With r2SCAN+rVV10, we obtain for monoclinic Ir<sub>2</sub>Sr<sub>3</sub>O<sub>9</sub> (space group C2, monoclinic) a formation energy of -1.95 eV/atom.
Calculations on tetragonal InKP<sub>2</sub> (space group P-42<sub>1</sub>m, tetragonal) with r2SCAN+rVV10 yield a formation energy of -0.40 eV/atom.
With DFT (PBE), we obtain for monoclinic FeCu<sub>4</sub>S<sub>12</sub> (space group P2/m, monoclinic) a cell volume per atom of 17.0 A^3/atom.
With r2SCAN meta-GGA, we obtain for hexagonal NiFe<sub>3</sub>Sb<sub>4</sub> (space group P6<sub>3</sub>/mmc, hexagonal) a formation energy of 0.01 eV/atom.
Calculations on orthorhombic SbNS<sub>2</sub>Cl<sub>6</sub> (space group Immm, orthorhombic) with r2SCAN+rVV10 yield a cell volume per atom of 25.2 A^3/atom. Experimentally, SbNS2Cl6 (Immm) has a volume of 26.22 Å³/atom (diffraction).
Calculations on monoclinic Ti<sub>2</sub>CoBa<sub>2</sub>O<sub>7</sub> (space group C2/c, monoclinic) with r2SCAN+U yield a net magnetization of 0.00 μ_B/atom.
Calculations on tetragonal Mn<sub>4</sub>NaKP<sub>4</sub> (space group P4/mmm, tetragonal) with r2SCAN meta-GGA yield a net magnetization of 0.00 μ_B/atom.
Calculations on orthorhombic Cu<sub>3</sub>PS<sub>4</sub> (space group Pmn2<sub>1</sub>, orthorhombic) with DFT (PBE) yield a cell volume per atom of 17.6 A^3/atom. Experimentally, it has a volume of 17.52 Å³/atom (diffraction).
Calculations on orthorhombic Hg<sub>2</sub>Li<sub>10</sub>S<sub>7</sub> (space group Fmm2, orthorhombic) with r2SCAN meta-GGA yield a mass per unit volume of 3.34 g/cm3, a formation energy with respect to competing phases of 17 meV atom⁻¹ and an atomization energy per atom of 3.19 eV/atom.
Calculations on cubic NaI (space group Fm-3m, cubic) with G0W0 with spin-orbit coupling yield a computed band gap E<sub>g</sub> of 5.90 eV. Measurements on NaI (Fm-3m) find a band gap of 5.9 eV (at an uncertain temperature).
With a test of r2SCAN+rVV10's magnetic order (no splitting calculated), we obtain for orthorhombic CrCuCsF<sub>6</sub> (space group Imma, orthorhombic) a mean altermagnetic spin-splitting energy calculated with the HSE06 hybrid functional of 0.000 eV.
With r2SCAN+U+rVV10, we obtain for rhombohedral Cr<sub>4</sub>K<sub>3</sub>F<sub>12</sub> (space group R-3m, rhombohedral) a formation energy of -2.84 eV/atom.
Calculations on orthorhombic InTbS<sub>3</sub> (space group Cmcm, orthorhombic) with r2SCAN meta-GGA yield a formation energy of -1.58 eV/atom.
With r2SCAN+rVV10, we obtain for K5NaP2 (space group P3m1) a formation energy of -0.35 eV/atom.
Calculations on LaLuO2F2 (space group R-3m) with DFT (PBE) yield a net magnetization of 0.00 μ_B/atom.
With DFT (PBE), we obtain for RbCuZrS3 (space group Cmcm) a formation energy of -1.29 eV/atom.